{"compound": "Mn-Fe-Al compound Mn₂FeAl₃", "space_group": "C2/m, #12", "system": "(11-2)-oriented surface", "method": "r2SCAN", "vacuum work function [eV]": 4.63}
{"compound": "AsCuIn₂Te₂", "space_group": "Imm2, #44", "system": "(112)-oriented surface", "method": "r2SCAN+rVV10", "surface energy σ [J m⁻²]": 0.53}
{"compound": "zinc zirconium chloride (ZnZrCl₆)", "space_group": "P-31c, #163", "method": "r2SCAN+rVV10, averaged at 300 K", "mean hole effective mass mh* [mₑ]": 5.63}
{"compound": "La3ScO6", "space_group": "Ia-3", "method": "HSE06", "ΔHf [eV atom⁻¹]": -3.50}
{"compound": "Na3Mn4Te6", "space_group": "C2/m", "method": "r2SCAN", "maximum magnetic moment on an individual atom [μB]": 4.22, "spontaneous magnetization [T]": 0.00, "absolute value of the spin polarization at EF [%]": 0.00, "E(lowest non-FM order) − E(FM) [meV per magnetic atom]": -101}
{"compound": "cobalt tantalum sulfide (CoTa₃S₆)", "space_group": "P6₃22, #182", "method": "r2SCAN+rVV10", "net magnetic moment μ [μB per atom]": 0.00}
{"compound": "Fe3GaSi2", "space_group": "P-3m1", "system": "j: 1.5, double counting: fixed, bands: r2scan, kelvin: 600, wavelength: 5000", "method": "r2SCAN+DMFT at 600 K with J = 1.5 eV and a fixed double counting", "band gap in the paramagnetic state (DMFT optics) [eV]": 0.0, "DMFT reflectance at 5000 nm [%]": 94, "α(5000 nm) from DMFT [per μm]": 37.2, "∫σ_DMFT(ω)dω/∫σ_band(ω)dω for ħω below 0.5 eV [%]": 75, "DMFT solar absorptance of a flat metal surface [%]": 48.4, "DMFT-calculated visible light transmission (VLT) through a 10 nm metal layer [%]": 32}
{"compound": "bismuth indium selenide (Bi₂In₄Se₉)", "space_group": "P-3c1, #165", "method": "derived from AMSET without the carriers' screening of phonons (r2SCAN's bands fitted to HSE06's, with spin-orbit coupling), and from the phonons' Boltzmann equation (r2SCAN)", "maximum figure of merit zT under electron doping at 300 K based on the computed lattice thermal conductivity": 0.087}
{"compound": "BIn₃O₆", "space_group": "Cm, #8", "method": "r2SCAN", "bulk modulus K [GPa]": 146}
{"compound": "Tm4ZrN5", "space_group": "I4/m", "method": "r2SCAN", "volume [A^3/atom]": 13.2}
{"compound": "Ca2BiMnO6", "space_group": "Cmc21", "method": "r2SCAN", "maximum magnetic moment on an individual atom [μB]": 1.47, "spontaneous magnetization [T]": 0.16, "E(lowest non-FM order) − E(FM) [meV per magnetic atom]": 1}
{"compound": "ZnInAlTe4", "space_group": "I-4", "system": "(100) surface", "method": "r2SCAN", "surface energy σ [J m⁻²]": 0.39}
{"compound": "Ca-Cu-In compound CaCuIn₂", "space_group": "Cmcm, #63", "method": "r2SCAN", "volume [A^3/atom]": 22.1, "experiment": "volume = 22.09 Å³/atom (diffraction)"}
{"compound": "Mg-Al compound MgAl₇", "space_group": "Fm-3m, #225", "method": "r2SCAN", "volume [A^3/atom]": 16.6}
{"compound": "double perovskite Ba₂MnMoO₆", "method": "Boltzmann equation in r2SCAN+U", "remark": "without scattering by spins", "ratio of maximum to minimum directional lattice thermal conductivity at 300 K from the Boltzmann transport equation with r2SCAN+U": 1.00, "lowest directional κL at 300 K (r2SCAN+U, phonon BTE) [W/m·K]": 3.64, "Tr(κph)/3 at 300 K from the phonon Boltzmann equation at the r2SCAN+U level [W/m·K]": 3.64, "average lattice thermal conductivity at 300 K for a grain size of 20 nm (r2SCAN+U) [W/m·K]": 2.25}
{"compound": "cadmium zinc telluride (Cd₄ZnTe₅)", "space_group": "I-4, #82", "method": "r2SCAN with the gap of HSE06, with independent particles", "n_max at 1550 nm": 2.73}
{"compound": "sodium platinum selenide (Na₂PtSe₂)", "space_group": "Cmc2₁, #36", "method": "r2SCAN+rVV10", "phonon thermal conductivity κph in the direction where it is highest, from the Boltzmann equation with r2SCAN at 300 K [W/m·K]": 4.82}
{"compound": "lithium metagermanate", "space_group": "Cmc2₁, #36", "method": "HSE06", "computed E_gap [eV]": 5.71, "experiment": "optical gap = 6.0 eV"}
{"compound": "orthorhombic calcium metaplumbate", "method": "HSE06", "computed E_gap [eV]": 1.71}
{"compound": "In₄PS₃", "space_group": "I4/mmm, #139", "method": "anisotropic Eliashberg theory in PBEsol", "Tc (aniso. Eliashberg) [K]": 4.7}
{"compound": "CHf₂O", "space_group": "R-3m, #166", "method": "r2SCAN, with independent particles", "365 nm k value of the film": 1.37, "film refractive index at 365 nm": 1.50}
{"compound": "Hf-Ni-Ga compound Hf₂NiGa₃", "space_group": "R-3m, #166", "method": "phonons alone in PBEsol, at 300 K", "electron mean free path λ (300 K) [nm]": 4.9}
{"compound": "manganese zirconium oxide (MnZrO₃)", "space_group": "R3c, #161", "method": "r2SCAN+U", "volume [A^3/atom]": 12.2}
{"compound": "Hf4ZrN5", "space_group": "I4/m", "method": "PBEsol", "line resistivity at 8 nm linewidth and 300 K (square cross-section) [μΩ·cm]": 17.1}